Computed values

Y-Ru-Ga compound YRu2Ga2 [I4/mmm] by r²SCAN => CIE L* 81, CIELAB a* -1, yellowness (b*) 2, C*_ab 2
barium gallium arsenide Ba3GaAs3 [Cmce] by r2SCAN+rVV10 => average volume per atom 32.4 Å^3/atom [observed: Ba3GaAs3 (Pnma): volume = 32.41 Å³/atom (200 K, diffraction)]
Ti-Mo-Co compound Ti4MoCo3 [P4/mmm] by r²SCAN => plasma energy 4.12 eV, square root of the mean-square Fermi velocity 3.73 ×10⁵ m/s, bulk resistivity × electron mean free path 11.6 ×10⁻¹⁶ Ω m², ħω_p,min 3.37 eV, largest intraband plasma frequency 4.45 eV, product of resistivity and electron mean free path along the most favourable axis 9.91 ×10⁻¹⁶ Ω m²
Pd-Pt-Au compound Pd6PtAu2 [C2/m] by r²SCAN => site-projected magnetic moment of Pt 0.51 Bohr magnetons, site-projected magnetic moment of Au 0.03 Bohr magnetons
YScBr3 [C2/m] by r2SCAN+rVV10 shifted to the HSE06 gap => calculated optical absorption onset relative to E_g 0.19 eV, photon energy at which the direct absorption coefficient reaches 10 μm⁻¹ 1.32 eV, optical absorption coefficient for vertical transitions at a wavelength of 589 nm 36 per μm, photovoltaic efficiency limit of a 0.5 μm film from direct optical transitions 26.7 %
RaSiAs2 [I-42d] by r2SCAN+rVV10 => DOS effective mass m_d* of the conduction band 0.44 m₀, effective density of states in the conduction band at 300 K 7.4e+18 per cm³, energy separation to the next conduction band 0.67 eV, hole effective mass m_h* 0.43 m₀, hole density-of-states effective mass 0.50 m₀, effective density of states for holes at T = 300 K 8.8e+18 per cm³
cesium potassium neptunium fluoride Cs2KNpF6 [R-3m] by r²SCAN => site-projected magnetic moment of Np 3.41 Bohr magnetons
Al2GeS4 [C2/m] by r²SCAN => elastic stiffness constant C11 103 GPa, elastic stiffness constant C12 44.6 GPa, elastic stiffness constant C13 36.8 GPa, elastic stiffness constant C22 146 GPa, elastic stiffness constant C23 29.7 GPa, elastic stiffness constant C33 163 GPa
palladium platinum sulfide PdPtS2 [Pmna] by r²SCAN => elastic stiffness constant C44 65.8 GPa, elastic stiffness constant C55 21.1 GPa, elastic stiffness constant C66 20.2 GPa
La-Sn compound La2Sn [I4/mmm] by r²SCAN => interband imaginary permittivity ε″ at 0.5 eV 42, interband imaginary permittivity ε″ at 0.75 eV 43, interband imaginary permittivity ε″ at 1 eV 34, interband imaginary permittivity ε″ at 1.25 eV 31, interband imaginary permittivity ε″ at 1.5 eV 25, interband imaginary permittivity ε″ at 2 eV 22
KMgCl3 [Pnma] by r²SCAN => K-site V_zz 0.72 ×10²¹ V/m², K quadrupolar asymmetry parameter η_Q 0.74, K quadrupolar coupling constant C_Q (absolute value) 1.04 MHz, maximum potassium nuclear quadrupole resonance (NQR) frequency 0.568 MHz, Mg-site V_zz 0.038 ×10²¹ V/m², Mg quadrupolar asymmetry parameter η_Q 0.50
Mg-Ag-Al compound Mg2AgAl [Amm2] by r²SCAN => R at λ = 450 nm 79 %, R at λ = 550 nm 76 %, R at λ = 633 nm 77 %, R at λ = 650 nm 77 %